According to r²SCAN+rVV10, Ga2Al3Sb3Te3 (space group P1, #1) has a ρ of 4.88 g/cm³, an energy relative to the most stable decomposition products of 31 meV atom⁻¹ and an E_coh of 3.34 eV/atom.

According to r2SCAN, ScRe2 (space group P63/mmc, #194) has a volume of 17 Å³ per atom. Measurements on it find a volume of 17.23 Å³/atom (diffraction).

According to r2SCAN, Ca2Tm5S8 (space group I4/mmm, #139) has an E_f of -2.3 eV/atom.

At the perturbation theory (r²SCAN) level, Te7Se2 (space group P2/c) (temperature: 300, bands: hse06, carriers: holes, doping: 19) shows a high-frequency dielectric constant used as input to AMSET of 12.1.

According to r2SCAN, the Li13Cr3Mn2Si10HF10(001) surface (space group P4/mmm, #123) (spin polarization neglected) has a surface energy of 0.3 J/m².

At the r²SCAN+rVV10 level, ZrSn2Se4 (space group R-3m, #166) shows a net magnetization of 0.0 μB/atom.

At the r2SCAN level, the Sr2GaNbO6(311) surface (space group Fm-3m, #225) shows a surface energy of 1.3 J/m².

At the Boltzmann equation in r²SCAN level, Pd3SnO8 (space group P21/c, #14) (temperature: 300) shows an average lattice thermal conductivity at 300 K from the Boltzmann transport equation with r2SCAN of 30.52 W m-1 K-1, a lowest principal lattice thermal conductivity at 300 K from the phonon Boltzmann equation with r2SCAN force constants of 26.94 W m-1 K-1, a max-to-min anisotropy ratio of the phonon thermal conductivity at 300 K from r²SCAN BTE calculations of 1.38, an average phonon linewidth-to-frequency ratio at 300 K from the Boltzmann transport equation with r2SCAN of 0.50 % and a wave-like tunneling fraction of the lattice thermal conductivity at 300 K from the Boltzmann transport equation with r2SCAN of 1.19 %.

According to r²SCAN+U, MgWO4 (space group C2/m) has a clamped-ion dielectric permittivity ε(∞) of 3.05, a min ω_opt(Γ) of 32 cm^-1, a frequency of the highest optical mode at the Γ point (LO–TO splitting included) of 1032 cm^-1, a wavenumber of the lowest infrared-active vibration of 220 cm^-1 and a birefringence in the static limit of 0.07.

At the r²SCANh level, ZnAlON (space group Pca21, #29) shows a static dielectric constant κ of 8.

At the r²SCAN+rVV10 level, ordered Mg0.2Zn0.8S (space group Imm2, #44) shows a r2SCAN-BTE phonon thermal conductivity at 300 K, maximised over all directions of 20.84 W m-1 K-1.

At the phonons alone in r²SCAN, at 300 K level, ordered Mg0.25Zn0.75Au (space group P4/mmm, #123) shows an electronic mean free path ℓ at T = 300 K calculated with r²SCAN of 9.6 nm.